First-principles data

With PBE, we obtain for Cs2SnCl3I3 (R3m, #160) a theoretical smallest direct gap of 0.981 eV. Calculations on Al2PCl2Br (P2/m) (+4.5% shear strain between [001] and [010]) with HSEsol (remark: doubtful: the cell may not be fully relaxed) yield a theoretical smallest direct gap of 2.656 eV. With AM05, we obtain for Al3NO3 (R-3m, #166) (uniaxial strain ε = +2% along [0001]) a theoretical smallest direct gap of 4.083 eV. Calculations on CuInSSe (Pmm2, #25) (uniaxial strain ε = -0.75% along [100]) with PBEsol (remark: doubtful: the gap is so narrow that the bands may be crossed or inverted) yield a theoretical smallest direct gap of 0.040 eV. In experiments on unstrained CuInSSe (I-42d), the band gap is 1.25 eV (powder, diffuse reflectance). Calculations on willemite-II Si3N4 (I-43d, #220) (5 GPa) with r2SCAN yield a theoretical smallest direct gap of 4.909 eV. Experimentally, Si3N4 (c (cubic), Fd-3m) at ambient pressure has a band gap of 4.8 eV. Calculations on orthorhombic Ba2SiO4 (Pnma) (at 6 GPa) with revPBE yield a theoretical smallest direct gap of 5.185 eV. With mBJ, we obtain for SnSi2O6 (C2, #5) (under biaxial strain of -0.75% in the (001) plane) a theoretical smallest direct gap of 5.804 eV. Calculations on NaH2As3O9 (P-1) with LDA yield a theoretical smallest direct gap of 2.653 eV. Calculations on cubic Cu2Te with r2SCAN yield a theoretical smallest direct gap of 0.210 eV. Calculations on 4H-SiC (P63mc, #186) (uniaxial strain ε = -2.4% along [0001]) with GW (G₀W₀@PBEsol) yield a theoretical smallest direct gap of 4.321 eV. As measured, unstrained SiC (3C, F-43m) has a smallest direct gap of 6.0 eV (298 K). Calculations on Ga5P4As (R3m) with PBE0 yield a theoretical smallest direct gap of 2.871 eV. Measurements on GaP0.8As0.2 (alloy, F-43m) find a smallest direct gap of 2.44 eV (polycrystal, 1e+17 carriers per cm³, 300 K, electroreflectance). Calculations on CaAl2Si2-type BaCd2As2 with PBE+SOC yield a theoretical smallest direct gap of 0.218 eV. Measurements on it find a band gap of 0.73 eV (powder, photoluminescence).